Computed values

PET-OMat-S (machine-learned potential) predicts that tetragonal WTcO₆ (P4/mmm, tetragonal) (remark: without LO-TO splitting) has a highest zone-center phonon frequency of 935 cm⁻¹.
DFT (LDA) gives KNa3Ga6 (I4mm) (+1.5% biaxial strain in the (001) plane) a mean in-plane stress, positive in tension of 1.461 GPa.
GW (G₀W₀@PBE) gives tetragonal ordered BaZr₀.₅Ti₀.₅O₃ (P4mm, tetragonal) (initialized in the P4mm phase) a computed smallest direct gap of 3.969 eV.
DFT-PBE predicts that a two-dimensional (2D) nanosheet of TiTe₂ has a work function of 4.86 eV.
MS2 predicts that tetragonal Ta₂O₅ (I4/mmm, tetragonal) has a volume of 18.8 Å³ per atom. When Ta2O5 (Pmmm) is measured, the volume is 12.73 Å³/atom (diffraction).
hybrid DFT (HSE06) predicts that a two-dimensional (2D) nanosheet of TiSSe (in the SnSSe lattice) (remark: doubtful) has an electron affinity of 5.26 eV.
MACE-MPA-0 (machine-learned potential) gives rhombohedral ordered Sc₀.₄In₀.₂Al₀.₄N (R3̄m, rhombohedral) a bulk modulus of 210 GPa.
DFT-PBE gives monoclinic InAl₅P₆ (Cm, monoclinic) (-3% uniaxial deformation along [010]) a hole mass (harmonic mean over directions) of 0.406 m_e.
DFT-PBE predicts that trigonal AlPO₄ (P3₁21, trigonal) (in the FePO₄ lattice) has a mean distance to the nearest neighbour of 1.580 Å and a mean distance from the Al site to its 4 nearest neighbours of 1.762 Å.
PET-MAD-S 1.6 (machine-learned potential) predicts that tetragonal InBP₂ (P4̄m2, tetragonal) (remark: without LO-TO splitting) has a highest zone-center phonon frequency of 695 cm⁻¹.
DFT-PBEsol predicts that hexagonal Ir₂Si (P6₃/mmc, hexagonal) has a volume of 13.5 Å³ per atom.
DFT-PBEsol predicts that tetragonal Sr₂CeSnO₆ (P4/mmm, tetragonal) (at a pressure of 3 GPa) has a volume of 14.8 Å³ per atom.